DFT results

tetragonal La2ScAg (#139) | DFT-PBEsol | E_f -0.08 eV/atom
trigonal MgPd3Cu2 (#164) | DFT (LDA) | V/N 13.2 A^3/atom
Cd5OTe4 (I-4m2), at 1 GPa | AK13 | electron effective mass m* 0.15 m_0
TiPt2S2Se4 (Cm), +4.5% shear strain between [100] and [010] | r2SCAN+rVV10 | calculated E_g (direct) 0.945 eV
monoclinic Pb5HgS6 (#12), +0.8% biaxial strain in the (001) plane | hybrid DFT (HSE06) | calculated E_gap 1.08 eV
tetragonal NbVF6 (#139), -1% biaxial strain in the (110) plane | hybrid DFT (HSE06) | magnetic moment per atom 0.00 μ_B/atom
triclinic C16H4I4Sb4 (#2), at 1.5 GPa | N12 | density of states within about 0.4 eV of the Fermi energy 0.064 states/eV per atom
monoclinic MgAgInTe3 (#8) | DFT (r2SCAN) | electron effective mass m* 0.12 m_0
rhombohedral Sc6MoO12 (#148) | MS-B86bl (remark: doubtful: it includes the strain energy of another functional's geometry) | E_f -3.12 eV/atom
hexagonal Mn2IrN (#187) | HSEsol | calculated E_gap 0.00 eV
monoclinic Cu2HgSnSTe3 (#8), +2% uniaxial strain along [010] | DFT-PBEsol | V/N 27.3 A^3/atom
Ru2HfGe2 (I4/mmm) | MS0 | E_f -0.47 eV/atom
monoclinic Nb2Ni7 (#12) | BEEF-vdW | density of states within about 0.2 eV of the Fermi energy 0.765 states/eV per atom
tetragonal PdCoPt2 (#123) | PET-OMat-S (machine-learned potential) | bulk elastic modulus 196 GPa
triclinic C6H6I2N2O (#2) | r2SCAN+D3(BJ) | calculated E_g (direct) 2.357 eV
cubic titanium hydride, +2% uniaxial strain along [110] | DFT-PBEsol | softest optical mode frequency at q = 0 (negative if unstable) 1137 cm^-1
AgGa3As2Te2 (P-4m2) | DFT (r2SCAN) | density 5.652 g cm⁻³ | avg. NN distance r_NN 2.554 Å | cell length a 4.140 Å | cell length c 12.38 Å | mean Ga-site bond distance (CN = 4) 2.532 Å
hexagonal CoWAs2 (#194) | DFT-PBEsol | E_f -0.18 eV/atom
rhombohedral Mn4GaSn3 (#146) | DFT (r2SCAN) | density 7.414 g cm⁻³ | avg. NN distance r_NN 2.680 Å | cell length a 7.439 Å | cell length c 9.052 Å | mean Sn-site bond distance (CN = 13) 3.023 Å
monoclinic SnPt4Te10 (#12), at 3 GPa | r2SCAN+D3(BJ) | V/N 24.8 A^3/atom
ordered SnS1.5Se0.5, 2D form | DFT (r2SCAN) | ionization energy 6.61 eV
TaMo8 (I4/mmm), +0.5% biaxial strain in the (100) plane | DFT-PBEsol | density of states within about 0.2 eV of the Fermi energy 0.562 states/eV per atom | strain energy per atom 1.144 meV/atom | mean in-plane normal stress in the tension-positive convention 2.564 GPa
tetragonal Zr2TaCu3 (#123) | hybrid DFT (HSE06) (remark: doubtful: the cells may be in different spin or electronic states, so their differences needn't come from the stated change) | E_f 0.05 eV/atom
Mg2PdAl (P4/mmm) | DFT (r2SCAN) | calculated E_gap 0.00 eV
orthorhombic HfO3 (#63), +1% biaxial strain in the (010) plane | MS0 | electron effective mass m* 0.96 m_0
Al2B2PAs3 (Cm) | DFT-PBEsol | V/N 17.4 A^3/atom
monoclinic ordered Zr0.5Ti0.5Se2 (#10) | r2SCAN+rVV10+SOC | density of states within about 0.2 eV of the Fermi energy 0.111 states/eV per atom
hexagonal YbPt3B2 (#191) | DFT-PBEsol | bulk elastic modulus 220 GPa
orthorhombic magnesium tetraboride (#62), +2.4% biaxial strain in the (100) plane | hybrid DFT (HSE06) | cell length a 5.345 Å | b lattice parameter 4.478 Å | cell length c 7.583 Å | density 2.472 g cm⁻³ | avg. NN distance r_NN 1.861 Å | distance from boron to the closest atom in its first coordination shell 1.720 Å [lab value: MgB4 (Pnma): a = 5.464, b = 4.428, c = 7.472 Å (diffraction, on the paper's own axes); unstrained MgB4 (Pnma): density 2.495 g/cm³ (pycnometry)]
cubic cesium manganese chloride | PBEsol+U | magnetic moment per atom 0.00 μ_B/atom
rhombohedral TiNbCo4 (#160) | DFT-PBEsol | density of states within about 0.4 eV of the Fermi energy 1.442 states/eV per atom | spin polarization near the Fermi level -6.20 % | maximum site-projected spin moment 0.249 μB | ΔE vs. F-43m order 0.818 meV/atom
hexagonal copper carbodiimide (#194) | MS2 | density of states within about 0.2 eV of the Fermi energy 0.694 states/eV per atom